Computed values

strontium mercury cadmium fluoride (SrHgCd2F8) in #47 by r2SCAN meta-GGA -> mean Bader effective charge QB of Sr 1.72 e, mean Bader effective charge QB of Hg 1.37 e, mean Bader effective charge QB of Cd 1.54 e, mean Bader effective charge QB of F -0.77 e
niobium iron boride (NbFe2B2) in #139 by r2SCAN meta-GGA -> electron occupation of the 4d subshell per niobium atom 4.1, band center ε_4d − EF of occupied Nb states -3.50 eV, electron occupation of the 3d subshell per iron atom 6.7, band center ε_3d − EF of occupied Fe states -3.17 eV, electron occupation of the 2p subshell per boron atom 2.7, band center ε_2p − EF of occupied B states -4.49 eV
gadolinium cobalt bromide (Gd2Co2Br) in #187 by r2SCAN meta-GGA -> average atomic basin volume of gadolinium from Bader analysis 20.1 Å3, average atomic basin volume of cobalt from Bader analysis 18.8 Å3, average atomic basin volume of bromine from Bader analysis 34.1 Å3
cesium silver cerium chloride (CsAgCeCl6) in #163 by r2SCAN+rVV10 shifted to the HSE06 gap -> long-wavelength index of refraction 1.79, electronic part of the relative permittivity (εel) 3.22, index of refraction at 589 nm 2.16, long-wavelength Δn 0.099, Δn(589 nm) 0.484, direct absorption onset at α = 1 μm⁻¹ 2.21 eV
Sc-Ni-Ga compound Sc3Ni7Ga2 in #166 by r2SCAN meta-GGA -> Vzz(Ga) -7.52 ×10²¹ V/m², ηQ(Ga) 0.00, Ga quadrupolar coupling constant CQ (absolute value) 31.1 MHz, position of the highest-frequency peak in the gallium NQR spectrum 15.6 MHz
barium copper antimonide (BaCu2Sb3) in #139 by r2SCAN+rVV10 -> closest Cu–Sb contact distance 2.59 Å, closest Ba–Cu contact distance 3.42 Å
delta-NbNi3 by r2SCAN meta-GGA -> cell volume per atom 12 Å³/atom; vs lab value: volume 12.44 Å³/atom (diffraction)
Hf-Zr-Zn compound Hf2ZrZn6 in #191 by r2SCAN meta-GGA -> density of states at the Fermi level 0.61 per eV per atom
C7H7Cl5Ru in P-1 by r2SCAN+rVV10 -> average atomic basin volume of ruthenium from Bader analysis 14.4 Å3, average atomic basin volume of carbon from Bader analysis 9.7 Å3, average atomic basin volume of hydrogen from Bader analysis 5.7 Å3, average atomic basin volume of chlorine from Bader analysis 28.9 Å3
lanthanum iron tin oxide (LaFe2SnO6) in #1 by r2SCAN+U -> fully spin-polarised energy range at the top of the valence band 1.06 eV, width of the fully spin-polarized energy window above the CBM 0.71 eV
potassium thallium oxide (K2Tl4O7) in #162 by r2SCAN meta-GGA -> closest Tl–O contact distance 2.09 Å, closest K–O contact distance 3.01 Å
potassium aluminum telluride (KAlTe2) in #140 by GW (G0W0 from r2SCAN) -> theoretical lowest direct bandgap 3.14 eV, QP weight at the VBM 0.79, quasiparticle renormalization factor Z at the CBM 0.79, theoretical band gap with SOC 2.93 eV, theoretical minimum vertical band gap in the presence of SOC 3.13 eV
Ag2BeGeSe4 in #82 by r2SCAN meta-GGA -> single-crystal elastic constant C11 83.5 GPa, single-crystal elastic constant C12 51.8 GPa, single-crystal elastic constant C13 50.5 GPa, single-crystal elastic constant C33 67.0 GPa, single-crystal elastic constant C44 20.0 GPa, single-crystal elastic constant C66 30.4 GPa
cubic zirconium monophosphide by r2SCAN meta-GGA -> elastic shear modulus 83.8 GPa, elastic modulus (E) 210 GPa, negative ratio of transverse to axial strain 0.25, D_calc 5.48 g cm⁻³, bulk modulus 142 GPa, elastic anisotropy index Aᵁ 1.3; vs lab value: density 5.43 g/cm³ (α, X-ray)
yttrium gold carbide (Y2AuC) in #194 by r2SCAN meta-GGA -> average atomic basin volume of yttrium from Bader analysis 15.0 Å3, average atomic basin volume of gold from Bader analysis 31.5 Å3, average atomic basin volume of carbon from Bader analysis 20.8 Å3
cesium potassium gold hydride (Cs3KAu2H6) in #164 by r2SCAN+rVV10 -> in-plane electron effective mass m*ab 1.9 m₀, effective mass of electrons along the crystallographic c axis 1.2 m₀